Calculated properties

When HfZrCN (Cm) (+1% biaxial strain in the (010) plane) is calculated with GGA-PBE, the density of states within about 0.2 eV of the Fermi level is 0.247 states/eV per atom, the energy relative to the unstrained cell is 3.951 meV/atom and the mean in-plane stress, positive in tension is 5.198 GPa.
When TaZrSr2O6 (P4/mmm) is calculated with PET-OMat-S (machine-learned potential), the shear modulus (Hill average) is 74.36 GPa, the Young's modulus (Hill average) is 193.8 GPa, the elastic constant C11 is 331.0 GPa, the elastic constant C12 is 79.14 GPa, the elastic constant C13 is 81.78 GPa and the elastic constant C33 is 329.5 GPa.
When TiW3S2Se6 (Pm) is calculated with PBE+D3(BJ), the density of states within about 0.4 eV of the Fermi level is 0.328 states/eV per atom.
We ran SevenNet-0 (machine-learned potential) on LuRu3C (Pm-3m) (+2.4% biaxial strain in the (110) plane) and found that its energy relative to the unstrained cell is 12.52 meV/atom and its mean in-plane stress, positive in tension is 5.973 GPa.
When ZrGa2-type Al2Ti is calculated with DFT-LDA, the volume is 15.1 Å³/atom. When Al2Ti (Cmmm) is measured, the volume is 16.09 Å³/atom (diffraction).
When InMgLi2 (Fm-3m) is calculated with MS2, the density of states within about 0.2 eV of the Fermi level is 0.301 states/eV per atom and the mean Fermi velocity is 10.11 10⁵ m/s.
We ran r²SCAN on RuW2 (P-3m1) and found that its volume is 15.3 Å³/atom.
We ran PET-OMat-S (machine-learned potential) on rock-salt LuS (Fm-3m) and found that its volume is 19.4 Å³/atom. Experiment gives it a volume of 18.82 Å³/atom (diffraction).
When AlNi (R-3m) is calculated with r²SCAN, the density of states within about 0.2 eV of the Fermi level is 0.383 states/eV per atom and the mean Fermi velocity is 6.532 10⁵ m/s.
We ran PET-OMat-S (machine-learned potential) on InAgNi (P63/mmc) and found that its volume is 16.9 Å³/atom.
When CdSnS2 (P3m1) is calculated with GGA-PBEsol, the density is 4.369 g/cm³, the mean distance to the nearest neighbour is 2.595 Å, the lattice constant a is 4.105 Å, the lattice constant c is 15.38 Å and the mean distance from the Sn site to its 4 nearest neighbours is 2.781 Å.
When Al3NO3 (R-3m) is calculated with MACE-MPA-0 (machine-learned potential), the volume is 9.3 Å³/atom.
When InGa5P6 (Cm) (-1.5% biaxial strain in the (001) plane) is calculated with GGA-PBE, the energy relative to the unstrained cell is 4.116 meV/atom and the mean in-plane stress, positive in tension is -2.053 GPa.
We ran DFT-LDA on BaNi2As2 (C2/m) and found that its density of states within about 0.2 eV of the Fermi level is 0.691 states/eV per atom.
We ran PBE0@PBE on a 2D sheet of AlGaTe2 (-1.6% biaxial strain in its plane) and found that its calculated smallest direct gap is 3.833 eV.
When SnHfO4 (P-4m2) is calculated with GW (G0W0 from LDA), the calculated band gap is 3.11 eV.
We ran PET-OMat-S (machine-learned potential) on Dy2KRbS4 (C2/m) and found that its volume is 27.0 Å³/atom.
We ran SevenNet-l3i5 (machine-learned potential) on Pt2Pd (P63/mmc) and found that its formation energy is 0.10 eV/atom.
We ran GGA-PBE on BaZnOSe (Pm) and found that its hole mass (harmonic mean over directions) is 0.633 m_e.
We ran GGA-PBE on Mn2RbKO3 (R-3m) (at 3 GPa) and found that its density of states within about 0.2 eV of the Fermi level is 0.482 states/eV per atom and its spin polarisation near the Fermi level is -6.53 %.
When NiIr2FeTi4 (R-3m) is calculated with GGA-PBEsol, the density is 10.39 g/cm³, the mean distance to the nearest neighbour is 2.603 Å, the lattice constant a is 4.274 Å, the lattice constant c is 20.92 Å and the mean distance from the Ni site to its 8 nearest neighbours is 2.626 Å.
We ran DFT-LDA on ReZrS4 (P-6m2) and found that its density of states within about 0.2 eV of the Fermi level is 0.580 states/eV per atom and its largest spin moment on one atom is 0.000 μB.
When InAl3P4 (P-43m) (+1% biaxial strain in the (001) plane, other dimensions held) is calculated with SevenNet-l3i5 (machine-learned potential) (remark: without LO-TO splitting), the highest zone-center phonon is 383 cm-1.
We ran WC on Sn3Ni4Si (Pm) and found that its density of states within about 0.2 eV of the Fermi level is 0.324 states/eV per atom.
We ran PET-OMat-S (machine-learned potential) on Zr5HfN6 (Pmmm) and found that its formation energy is -1.82 eV/atom.
When NiIr3GeSi3 (Pm) is calculated with DFT-LDA, the calculated band gap is 0.00 eV.
When wolframite-type WMgO4 (P2/c) (+1.6% biaxial strain in the (100) plane, other dimensions held) is calculated with r²SCAN (remark: doubtful), the hole mass (harmonic mean over directions) is 4.141 m_e.
We ran r²SCAN on Al2NiRu (Cmmm) (+3% uniaxial strain along [100]) and found that its density of states within about 0.2 eV of the Fermi level is 0.227 states/eV per atom.
We ran DFT-LDA on SCl (Aea2) and found that its calculated smallest direct gap is 2.480 eV.
We ran DFT-LDA on Co2Ge (Pnma) (remark: doubtful) and found that its formation energy is -0.22 eV/atom.
We ran GGA-PBE on FeV9Mg3Si5 (P-62m) and found that its lattice constant a is 6.617 Å and its lattice constant c is 6.979 Å.
We ran GGA-PBEsol on LaAu (Cmcm) and found that its volume is 26.6 Å³/atom.